First-principles data

At the HSE level, Hf3Rh [Pm-3n, cubic] (remark: doubtful: it includes the strain energy of another functional's geometry) shows an E_form of -0.3 eV atom⁻¹. At the GGA-PBEsol level, Ba2AgAu4Sb3 [P-4m2, tetragonal] shows a volume per atom of 25 Å^3/atom. According to HSE06+D3, Ge2Sn2S5Se3 [P3m1] (at 2 GPa) has a unit-cell edge length a of 3.564 Å, a lattice constant c of 23.20 Å, a density ρ of 5.073 g/cm3, a mean nearest-neighbour (NN) spacing of 2.510 Å and a mean distance between the germanium site and the 6 closest atoms of 2.485 Å. According to HSE, In3Ga4P6As [R3m, rhombohedral] (under biaxial strain of +1% in the (0001) plane) has a calculated E_g (direct) of 1.463 eV, a total energy per atom referenced to zero strain of 2.467 meV per atom and an average in-plane stress (tensile positive) of 1.646 GPa. At the optB86b-vdW level, MoVSeTe3 [P3m1] shows a calculated bandgap energy of 0.0 eV. At the MS2 level, ordered W0.25Mo0.75S0.5Te1.5 [Imm2, orthorhombic] (+1.5% biaxial strain in (010), no Poisson relaxation) shows a CBM effective mass of 0.58 m_0. At the MACE-MPA-0 (machine-learned potential) level, ordered LiTa0.5Nb0.5O3 [R3, rhombohedral] shows an E_form of -2.8 eV atom⁻¹. At the revTPSS level, Pd5Ga [Pmmn, orthorhombic] shows a calculated bandgap energy of 0.0 eV. At the HSE06+BSE level, fcc Ar [Fm-3m] (remark: doubtful: the result may owe much to the strain of another method's geometry) shows a binding energy E_b of the lowest-energy direct exciton of 2.546 eV, a spectral position of the lowest-energy bright exciton of 7.617 eV and a refractive index at 589 nm including excitonic effects of 1.384. Measurements on Ar (Fm-3m) find an exciton binding energy of 2.1 eV (solid, Frenkel exciton, gap minus lowest exciton energy) and a refractive index of 1.291 (solid, at 589 nm, 20 K). At the GW (G0W0 from r²SCAN) level, 3R-ScCuO2 (+4.5% biaxial strain in (0001), no Poisson relaxation) shows a calculated bandgap energy of 3.4 eV. In the lab, unstrained ScCuO2 (3-layer polytype, R-3m) shows an optical gap of 3.88 eV (powder, UV-vis absorption spectra). At the r²SCAN level, orthorhombic tridymite (silicon dioxide) [C222_1, orthorhombic] (ε_[100] = -1%, uniaxial) shows a calculated bandgap energy of 6.3 eV. When unstrained SiO2 (phase not stated) is measured, the band gap is 9.0 eV (indirect). According to HSE, NbZrSTe3 [P3m1, trigonal] has a D(E) averaged from about 0.2 eV below to about 0.2 eV above E_F of 0.562 states/eV per atom. According to HSE, CrGaF6 [P-3] has a density ρ of 3.985 g/cm3, a mean nearest-neighbour (NN) spacing of 1.902 Å, a unit-cell edge length a of 5.081 Å and a lattice constant c of 13.18 Å. At the SevenNet-0 (machine-learned potential) level, Lu2SnO [P4/nmm, tetragonal] (remark: without LO-TO splitting) shows an ω_max(Γ) of 351 cm-1. According to r²SCAN, Y4Sb3Se [Pmm2, orthorhombic] has a density ρ of 5.654 g/cm3, a mean nearest-neighbour (NN) spacing of 3.074 Å, a unit-cell edge length a of 4.301 Å, a cell length b of 7.334 Å, a lattice constant c of 7.447 Å and a mean distance between the yttrium site and the 6 closest atoms of 3.086 Å. According to HSE, In2AlPAs2 [Pm] (on the lattice of In2GaPAs2) has a calculated bandgap energy of 1.2 eV. At the HSE level, MgCu2SnTe4 [I-42m, tetragonal] shows an E_form of -0.5 eV atom⁻¹. According to HSE, Cu2CaGeTe4 [I-42m, tetragonal] (remark: doubtful: it includes the strain energy of another functional's geometry) has an E_form of -0.5 eV atom⁻¹. At the PBEsol+SOC level, MgLi2SiTe4 [I-42m, tetragonal] shows a calculated bandgap energy of 1.2 eV. At the OFR2 level, TaRu3 [I4/mmm] shows a volume per atom of 14 Å^3/atom. At the PET-OMAD-S (machine-learned potential) level, Mg2NiSe4 [Imma, orthorhombic] (remark: without LO-TO splitting) shows an ω_max(Γ) of 321 cm-1. At the EAM (force field) level, Fe3CoPtNi7 [Pmm2, orthorhombic] (remark: without LO-TO splitting) shows an ω_max(Γ) of 305 cm-1. At the MACE-MPA-0 (machine-learned potential) level, Pt5Sn2 [P4/mmm] shows a volume per atom of 18 Å^3/atom. At the TPSS level, SrO6Br2 [C2/c, monoclinic] shows a hole effective mass (harmonic mean over directions) of 2.356 m_0. At the PBEsol+DMFT level, MnP-type molybdenum monoarsenide (under biaxial strain of -2% in the (001) plane) shows a calculated bandgap energy of 0.0 eV. At the HSE level, AuTaF6 [R-3, rhombohedral] shows a calculated E_g (direct) of 3.909 eV. According to HSE, Sc2CuIn3 [P3m1, trigonal] has a frequency of the lowest Γ-point optical mode (negative values denote imaginary frequencies) of 82.99 cm-1. At the SevenNet-l3i5 (machine-learned potential) level, ordered ZnSe0.2Te0.8 [I-4m2, tetragonal] shows a C44 of 29.38 GPa, a VRH Poisson's ratio of 0.316, a longitudinal wave velocity of the polycrystalline aggregate of 3.726 km s⁻¹, a polycrystalline shear wave velocity of 1.933 km s⁻¹ and an elastic-constant Debye temperature T_D of 211.3 K. According to PET-OMAD-S (machine-learned potential), Ta7Co [Pm-3] (+1.5% biaxial strain in the (001) plane) has a total energy per atom referenced to zero strain of 8.710 meV per atom and an average in-plane stress (tensile positive) of 5.354 GPa. At the r²SCAN+D3(BJ) level, C6Cl2N2S4 [P21/c] (at 4 GPa) shows a CBM effective mass of 0.99 m_0. At the LAK level, YScCu2O2Se2 [P4mm, tetragonal] (remark: doubtful: it includes the strain energy of another functional's geometry) shows an E_form of -2.1 eV atom⁻¹. According to vdW-DF-cx, MoPt3 [P6_3/mmc, hexagonal] has a D(E) averaged from about 0.2 eV below to about 0.2 eV above E_F of 0.720 states/eV per atom.